When AgAuInAlTe4 (I-4, #82) is calculated with HSE06+D3, the calculated energy gap is 1.22 eV.

When Sr3NdGe4O12 (Ia-3) is calculated with r²SCAN+rVV10, the volume per atom is 13.7 Å3/atom.

When LiBF4 (Cmcm, #63) is calculated with a learned potential, on a structure that the potential relaxed and DFT didn't, the MLIP-relaxed volume (no DFT relaxation) is 9.89 Å3/atom, the formation energy from a machine-learning potential on its own relaxed structure without DFT relaxation is -3.219 eV atom⁻¹ and the machine-learned force field energy above the hull of competing phases (MLFF-optimised geometry, not optimised by DFT) is -81 meV per atom. As measured, LiBF4 (P3121) has a volume of 12.67 Å³/atom (200 K, diffraction) and a formation enthalpy of -1876 kJ/mol, or -3.241 eV/atom (298 K).

When TiPdPb(110) (I-4c2, #120) is calculated with DFT-r2SCAN, the workfunction is 4.08 eV.

We ran DFT-r2SCAN on the (102) surface of γ-TiCu (P4/nmm) and found that its workfunction is 4.24 eV.

We ran DFT-HSE06 on Na2CaNb4O8 (P-62m, #189) and found that its calculated minimum direct band gap is 2.30 eV, its density ρ is 5.59 g/cc and its ΔE vs. competing phases is 37 meV per atom.

When MoO(OH) (R3m, #160) is calculated with r²SCAN+U, the bulk elastic modulus is 110 GPa.

When BiMgZnAlTe2 (P3m1, #156) is calculated with G0W0 from r²SCAN (with r²SCAN's spin-orbit coupling added), the smallest direct bandgap in single-shot GW (G₀W₀) with spin–orbit effects is 0.87 eV and the calculated difference between the direct and fundamental band gaps (G0W0+SOC) is 0.00 eV.

When NaBiO2 (C2/c, #15) is calculated with DFT-r2SCAN, the volume per atom is 15.5 Å3/atom. As measured, it has a volume of 15.60 Å³/atom (diffraction).

When Cu4In2Sn(010) (Cmcm, #63) is calculated with DFT-r2SCAN, the workfunction is 4.23 eV.

We ran DFT-r2SCAN on CaHgTi2O6 (P42212, #94) and found that its net spin moment is 0.00 Bohr magnetons per atom.

We ran DFT-r2SCAN on IrBe2 (I4/mmm, #139) and found that its modulus of elasticity in shear is 127 GPa and its Young's modulus E is 317 GPa.